Calculated properties

According to perturbation theory (r2SCAN), GeP$_2$ (#62) (temperature: 300, bands: hse06, carriers: holes, doping: 19) has a high-frequency dielectric constant used as input to AMSET of 8.4. In experiments on Mg2NiH4 (low-temperature monoclinic, C2/c), the band gap is 1.68 eV (powder, resistivity and reflection). According to r2SCAN, Mg$_2$NiH$_4$ (magnesium nickel hydride) (#121) has a calculated bandgap energy of 0.31 eV. Measurements on LiCrO2 (R-3m) find a highest zone-centre phonon of 589 cm⁻¹ (powder, Raman scattering at ambient conditions). According to harmonic phonons (r2SCAN+U, with PBE+U's Born charges), LiCrO$_2$ (lithium chromium oxide) (#123) has a lowest optical phonon frequency at Γ from r2SCAN+U (negative if imaginary) of 307 cm^-1, a highest Γ-point phonon frequency without LO-TO splitting (r2SCAN+U) of 615 cm^-1, a r2SCAN+U frequency of the lowest cell-doubling zone-boundary phonon (imaginary modes listed as negative) of 175 cm^-1, an imaginary soft-mode frequency from r2SCAN with a Hubbard U correction (most negative value, 0 if none) of 0 cm^-1, a highest lattice vibrational frequency from r2SCAN with a Hubbard U correction of 833 cm^-1 and an average vibrational frequency from r2SCAN with a Hubbard U correction of 417 cm^-1. At the PBEsol level, Ba2TaNb4O9 (P4/mmm) shows an average linear CTE at 300 K from full quasi-harmonic PBEsol calculations of 6.7 ppm/K, a magnitude ratio of negative to positive mode contributions to the CTE at 300 K (PBEsol) of 1 % and an isochoric thermal pressure coefficient γ$_V$ (PBEsol, 300 to 1000 K) of 4.29 MPa/K. At the anisotropic Eliashberg theory in PBEsol level, Ti2TaN (R-3m) shows an anisotropic Eliashberg T$_c$ of 1.2 K. According to r2SCAN, Ac$_2$CdO$_4$ (actinium cadmium oxide) (#64) has a density of 8.80 g/cm3 and a cohesion energy of 5.60 eV atom⁻¹. According to PBEsol, N$_2$Pb$_3$S$_2$Zr$_2$ (#164) has a magnetization M of 0.00 μB per atom. According to r2SCAN+rVV10, Na5O2Cl (Cmmm) has a density of 2.14 g/cm3 and a cohesion energy of 3.08 eV atom⁻¹. According to r2SCAN, CaMgNb2O6 (R3) has a magnetization M of 0.20 μB per atom. At the r2SCAN level, Li$_6$SrRh intermetallic (#166) shows an E$_{form}$ of 0.00 eV atom⁻¹. At the r2SCAN+rVV10 level, MgZrN$_2$ (magnesium zirconium nitride) (#187) shows an electron DOS mass of 2.07 m_e, a smallest principal value of the conduction-band effective mass tensor of 0.37 m_e, a largest principal value of the conduction-band effective mass tensor of 3.69 m_e, an energy of the next band above the CBM at the same k-point, relative to the CBM of 1.49 eV, a hole density-of-states effective mass of 0.68 m_e and a smallest principal effective mass of holes of 0.17 m_e. According to r2SCAN, Zr$_6$AuIn intermetallic (#225) has a density of 8.26 g/cm3, a formation energy ΔE$_{cp}$ relative to the most competing phases of 53 meV per atom, a cohesion energy of 5.28 eV atom⁻¹ and a Fermi-level density of states of 0.81 per eV per atom. According to the learned potential PET-MAD, at its own relaxed structure and not DFT's, SrRh$_2$P$_4$ (strontium rhodium phosphide) (#139) has an equilibrium volume predicted by a machine-learned interatomic potential of 18.43 Å³/atom, a MLIP formation energy (MLIP-relaxed structures) of -0.865 eV atom⁻¹ and a machine-learned force field energy above the hull of competing phases at MLFF-optimised geometries of 63 meV per atom. Experiment gives Li2O2 (P63/mmc) an optical gap of 3.0 eV (powder, 295 K, UV/Vis diffuse reflectance). According to r2SCAN, hexagonal Li2O2 (P63/mmc) has a calculated bandgap energy of 2.83 eV. At the HSE06 level, BrINb$_2$O$_4$ (#6) shows a calculated bandgap energy of 1.50 eV. At the r2SCAN level, LiPd (R-3m) (wavelength: 633, thickness: 10) shows a lowest principal plasma energy of 3.42 eV, a reflectance R at λ = 633 nm of 59 %, a plasmonic quality factor −ε$_1$/ε$_2$ at 633 nm of 0.62, a L* colour parameter of 80, an a* value of 0.00 and a CIE 1976 colour parameter b* of 3.